Simulation summary

formula  space group  case  theory  remark  ω_max(Γ) [cm^-1]  lab value
Pb₄Cd₂S₃Se₃  C2/m  +0.75% uniaxial strain along [010]  PET-OMat-S (machine-learned potential)  without LO-TO splitting  198  -
Ag₂ZnSn  I4̄m2  -  MACE-MPA-0 (machine-learned potential)  without LO-TO splitting  119  -
K₂Li₂PtO₄  C2/m  -0.5% uniaxial strain along [001]  HSE06  without LO-TO splitting  719  -
CdZn₂SSe₂  Imm2  -  PBEsol  without LO-TO splitting  284  -
Ti₂CoAl₃  R3̄m  at 4 GPa  EAM (force field)  doubtful: it relaxed to a cell whose proportions differ from the given one's by over 8%; without LO-TO splitting  462  -
PbS2  Fd-3m  on the lattice of SnS2  MACE-MPA-0 (machine-learned potential)  without LO-TO splitting  270  -
Sr2Cd4AlInSi2  C2  -  PBEsol  without LO-TO splitting  319  -
BaIrRhO₆  P312  -  HSE06  without LO-TO splitting  725  -
epsilon-Fe  -  +1.5% biaxial strain in the (11-20) plane, other dimensions held  r²SCAN  without LO-TO splitting  306  -
SnCdS₂  R3̄m  -  PBEsol  without LO-TO splitting  239  -
Ca₂Al₂S₅  Ima2  -  HSE06  without LO-TO splitting  460  -
SrHgSn  P6₃mc  -  PET-MAD-S 1.6 (machine-learned potential)  without LO-TO splitting  134  -
InS  Pnnm  +1% biaxial strain in the (001) plane, other dimensions held  r²SCAN  without LO-TO splitting  333  unstrained InS (Pnnm): highest zone-centre phonon 317.6 cm⁻¹ (single crystal, 300 K, Raman scattering)
BaSrAgBi  F-43m  at 2 GPa  PBEsol+D3  without LO-TO splitting  113  -
Ca2AuBi  Fm-3m  -  SOGGA  without LO-TO splitting  178  -
InAl₄PAs₄  Imm2  -  PBEsol  without LO-TO splitting  415  -